Computed values

formula	symmetry	system	measured	theory	remark	result
Sn2CsBr5	I4/mcm, #140	+1.5% axial strain in the [110] direction	unstrained Sn2CsBr5 (I4/mcm): volume = 34.36 Å³/atom (diffraction)	r2SCAN meta-GGA	-	volume 36.1 Å³/atom
AuTa4	I4/m, #87	-	-	EAM (force field)	doubtful: it relaxed to a cell whose proportions differ from the given one's by over 8%; without LO-TO splitting	highest zone-center phonon 151 cm-1
cesium hexafluoroosmate(V)	R-3m, #166	+0.5% axial strain in the [1-100] direction	-	AM05	-	largest spin moment on one atom 1.954 μB; energy relative to the unstrained cell 0.017 meV/atom; uniaxial stress, positive in tension 0.083 GPa
Y3Co7Ni2	R-3m	-	-	DFT (PBEsol)	-	magnetic moment 0.63 μB/atom
Al2Mn3B2	Cmmm, #65	nonmagnetic calculation	-	TASK	-	density of states within about 0.4 eV of the Fermi level 0.752 states/eV per atom
CuNb4Te8	F-43m, #216	-	-	DFT-LDA	-	density of states within about 0.4 eV of the Fermi level 0.837 states/eV per atom
Ga2RuNiZr8	P422, #89	-	-	AM05	doubtful: the average over energy may be far from the value at the Fermi level itself, and can even change the other way	density of states within about 0.4 eV of the Fermi level 1.241 states/eV per atom
WTiO5	Pmc21, #26	-	-	PET-OMAD-S (machine-learned potential)	-	shear modulus (Hill average) 36.95 GPa; Young's modulus (Hill average) 86.76 GPa; Poisson's ratio (Hill average) 0.174; longitudinal speed of sound in a polycrystal 4.481 km/s; transverse speed of sound in a polycrystal 2.815 km/s; elastic Debye temperature 367.3 K
In2TeSe	P63mc, #186	-	-	GW (G₀W₀@HSE06)	-	calculated smallest direct gap 1.262 eV
CoZrLiSi	F-43m, #216	-	-	MGGAC	-	calculated band gap 1.36 eV
GaPdLa	P-6m2, #187	-	-	HSE06 hybrid DFT	-	density of states within about 0.2 eV of the Fermi level 0.596 states/eV per atom; mean Fermi velocity 5.678 10⁵ m/s
Al6WTi	C2/m, #12	[100] axis strained by +1%, remaining dimensions unchanged	-	r2SCAN meta-GGA	-	mean distance to the nearest neighbour 2.682 Å; shortest distance from Ti to its first shell of neighbours 2.685 Å; longest distance from Ti to its first shell of neighbours 2.873 Å